* Al2InGaP3As (Cm): SevenNet-0 (machine-learned potential) heat of formation -0.45 eV per atom
* RuCuAl$_{4}$ (R-3m, rhombohedral), $\mathrm{Si_{Al}}$ center (10-fold site), 1/16 substitution: GGA-PBEsol unit-cell parameter a 4.008 Å, c-axis lattice parameter 20.64 Å, average distance from the impurity site to the 10 nearest atoms 2.734 Å, atomic volume change ΔΩ/Ω$_{0}$ -1.744 %
* α-cadmium indium selenide, neutral $\mathrm{O_{i}}$ center, 28-atom supercell, referenced to the pure elements: GGA-PBE defect formation enthalpy ΔH$_{f}$ -0.14 eV
* rhombohedral indium oxide(0001) slab, film thickness 9.7 Å: PBE+D3(BJ) (remark: doubtful: it includes the strain energy of another functional's geometry) E$_{surf}$ 1.42 J/m2
* Co3Ni3P2As4 (Cm), neutral Co-on-P antisite (next to 3 Co and 2 Ni), 24-atom cell: GGA-PBEsol DOS near E$_{F}$ (about ±0.4 eV) 0.583 states/eV per atom, spin polarization P close to the Fermi level -19.59 %, net spin magnetic moment per cell 3.1 μ_B, largest local spin magnetic moment μ$_{spin}$ 1.723 μ_B
* SnPtS4, sheet: DFT-LDA calculated bandgap 1.14 eV
* 2H-tungsten diselenide (P6$_{3}$/mmc, hexagonal), neutral $\mathrm{Cu_{i}}$ center, Se-rich limit, 24-atom supercell: GGA-PBEsol (remark: doubtful: it includes the strain energy of another functional's geometry) defect formation enthalpy ΔH$_{f}$ 1.97 eV
* α-PtO2 (P-3m1): PBE+D3(BJ) unit-cell parameter a 3.147 Å, c-axis lattice parameter 4.145 Å, mass density 10.61 g cm⁻³, average nearest-neighbor distance ⟨d$_{NN}$⟩ 2.045 Å, mean interlayer spacing ⟨d⟩ 4.145 Å [measured: a = 3.08, c = 4.19 Å (hexagonal), density 10.2 g/cm³]
* Sn$_{2}$PtSSe$_{5}$ (Cm, monoclinic), two-dimensional structure, 1L: r2SCAN+D3(BJ) (remark: doubtful) electron affinity 4.57 eV
* Lu2PBi (R-3m): GGA-PBE DOS near E$_{F}$ (about ±0.2 eV) 0.318 states/eV per atom, average Fermi velocity 5.640 10⁵ m/s
* wurtzite gallium arsenide(11-20) slab (P6$_{3}$mc, hexagonal), film thickness 6.0 Å: GGA-PBEsol average nearest-neighbor distance ⟨d$_{NN}$⟩ 2.446 Å, vertical distance between the film's topmost and bottommost nuclei 4.456 Å, shortest interatomic distance 2.425 Å
* ordered Cu$_{3}$Sn$_{0.5}$Ge$_{0.5}$ (Pmm2, orthorhombic), neutral $\mathrm{V_{Cu}}$ center (site 4 of 4), periodic cell with 32 atoms: GGA-PBEsol mean radial displacement of the defect's first coordination shell (positive outward) -0.023 Å, maximum host-atom displacement 0.091 Å
* Si$_{2}$CGe(010) slab (Cm, monoclinic), film thickness 8.5 Å: DFT-LDA (remark: doubtful: it includes the strain energy of another functional's geometry) E$_{surf}$ 1.25 J/m2
* ordered Hf$_{0.5}$Zr$_{0.5}$O$_{2}$(100) slab (P2$_{1}$, monoclinic), film thickness 5.1 Å: GGA-PBEsol E$_{vac}$ − E$_{VBM}$ 7.43 eV
* TaWMo, (100) film, about 8 Å thick (on the ordered crystal's own axes): GGA-PBEsol work function 4.17 eV
* ordered InP$_{0.6}$As$_{0.4}$(100) slab (I-4m2, tetragonal), film thickness 8.6 Å: TPSS (remark: doubtful: it includes the strain energy of another functional's geometry) E$_{surf}$ 0.50 J/m2
* β-Si3N4 (P63/m): DFT-LDA (remark: doubtful: it includes the strain energy of another functional's geometry) heat of formation -1.40 eV per atom [measured: formation enthalpy -828 kJ/mol, or -1.226 eV/atom (powder, 298.15 K, fluorine combustion calorimetry)]
* HfMo$_{2}$S$_{6}$, two-dimensional structure: GGA-PBEsol calculated bandgap 0.00 eV
* rocksalt lead telluride(001) slab, film thickness 19.3 Å: GGA-PBEsol average nearest-neighbor distance ⟨d$_{NN}$⟩ 3.096 Å, vertical distance between the film's topmost and bottommost nuclei 16.18 Å, shortest interatomic distance 3.044 Å
* MgBi2O6 (P42/mnm), (100) surface, 7.3 Å film: r2SCAN0 calculated bandgap 2.96 eV [measured: MgBi2O6 (P42/mnm): optical gap 1.8 eV (at an unstated temperature, on a degenerate n-type polycrystal)]
* α-tungsten diphosphide(100) slab, film thickness 3.7 Å: rev-vdW-DF2 (remark: doubtful: it includes the strain energy of another functional's geometry) E$_{surf}$ 1.78 J/m2
* TiCoNi$_{2}$Si$_{2}$ (Pmc2$_{1}$, orthorhombic): DFT-LDA heat of formation -0.67 eV per atom
* CaWO$_{4}$ (calcium tungstate) (I4$_{1}$/a, tetragonal): r²SCAN C$_{44}$ 34.07 GPa, VRH Poisson's ratio 0.303, polycrystalline longitudinal sound velocity 4.710 km s⁻¹, speed of sound (shear waves, polycrystal) 2.505 km s⁻¹, Θ$_{D}$ (elastic) 354.5 K [measured: C44 34 GPa (single crystal, 293 K), Poisson's ratio 0.293 (tetragonal, 295 K, Hill average of measured adiabatic single-crystal elastic constants), longitudinal speed of sound 4.697 km/s (tetragonal, 293 K, Hill average of single-crystal elastic constants), transverse speed of sound 2.466 km/s (tetragonal, 293 K, Hill average of single-crystal elastic constants), Debye temperature 348.1 K (tetragonal, 295 K, from elastic constants, Hill average of single-crystal elastic constants)]
* PdNiGe2 (Pmn21), (100) surface, 7.0 Å film: r²SCAN DOS near E$_{F}$ (about ±0.2 eV) 0.444 states/eV per atom